Computed values

According to HSE06 hybrid DFT, Ta₂Al₃ [No. 139] (remark: doubtful: it includes the strain energy of another functional's geometry) has a ΔE_f of -0.17 eV atom⁻¹. In experiments on Ta2Al3 (phase not stated), the formation enthalpy is -94.6 kJ/mol, or -0.196 eV/atom (298 K, Knudsen effusion mass spectrometry).

According to vdW-DF2, CuSbSn [No. 166] (remark: doubtful: it includes the strain energy of another functional's geometry) has a ΔE_f of 0.38 eV atom⁻¹.

According to DFT (PBEsol), NaBaCdAs [No. 129] has a ΔE_f of -0.42 eV atom⁻¹.

According to HSE06 hybrid DFT, GaVO₄ [No. 65] has a ΔE_f of -2.06 eV atom⁻¹.

According to mBEEF, TaTcIrAl [No. 131] (remark: doubtful: it includes the strain energy of another functional's geometry) has a ΔE_f of -0.78 eV atom⁻¹.

At the r2SCAN meta-GGA level, Zr₆C₂O [No. 136] shows a ΔE_f of -1.17 eV atom⁻¹.

At the HSE06 hybrid DFT level, Pt₄Au₃Sn [No. 139] shows a ΔE_f of -0.20 eV atom⁻¹.

According to r2SCAN meta-GGA, MnRh5Ni2 [I4/mmm] has a ΔE_f of -0.07 eV atom⁻¹.

At the SevenNet-l3i5 (machine-learned potential) level, IrZn₇ [No. 225] shows a ΔE_f of -0.12 eV atom⁻¹.

According to PET-OMAD-S (machine-learned potential), Ir₄Rh₄Zn₄Al₃In [No. 111] has a ΔE_f of -0.57 eV atom⁻¹.

At the rev-vdW-DF2 level, CuGaCl₄ [No. 2] shows a ΔE_f of -1.03 eV atom⁻¹.

At the r²SCAN+D3(BJ) level, GeSn₂S₄Se₂ [No. 12] shows a ΔE_f of -0.44 eV atom⁻¹.

According to r2SCAN meta-GGA, RuIr₂AgCu₄ [No. 166] has a ΔE_f of 0.31 eV atom⁻¹.

According to DFT (PBEsol), YZnGa₂ [No. 129] has a ΔE_f of -0.39 eV atom⁻¹.

At the r2SCAN meta-GGA level, BaLi₄Bi₂ [No. 166] shows a ΔE_f of -0.83 eV atom⁻¹.

At the HSE06 hybrid DFT level, CsRbCu₄Cl₄I₂ [No. 6] shows a ΔE_f of -1.07 eV atom⁻¹.

At the r2SCAN meta-GGA level, Cs₂O [No. 62] shows a ΔE_f of -1.08 eV atom⁻¹. In the lab, Cs2O (R-3m) shows a formation enthalpy of -82.1 kcal/mol (298 K).

According to r2SCAN meta-GGA, Ca₂CoAlO₆ [No. 12] has a ΔE_f of -2.47 eV atom⁻¹.

At the DFT-LDA level, KHF₂ [No. 166] shows a ΔE_f of -2.48 eV atom⁻¹. In the lab, KHF2 (I4/mcm) shows a formation enthalpy of -927.8 kJ/mol, or -2.404 eV/atom (298.15 K, evaluated thermochemical table).

According to DFT (PBEsol), Y₃VCo₈ [No. 160] (remark: doubtful) has a ΔE_f of -0.11 eV atom⁻¹.

At the HSE06 hybrid DFT level, Na4CuP2 [R-3m] (remark: doubtful: it includes the strain energy of another functional's geometry) shows a ΔE_f of -0.28 eV atom⁻¹.

According to DFT (PBEsol), SnTe [No. 194] has a ΔE_f of -0.24 eV atom⁻¹. Experiment gives SnTe (cubic, Fm-3m) a formation enthalpy of -61.1 kJ/mol.

At the mBEEF level, Ti₅Ir₃ [No. 229] shows a ΔE_f of -0.78 eV atom⁻¹.

At the MS-PBEl level, NaCrF₆ [No. 225] (remark: doubtful: it includes the strain energy of another functional's geometry) shows a ΔE_f of -2.27 eV atom⁻¹.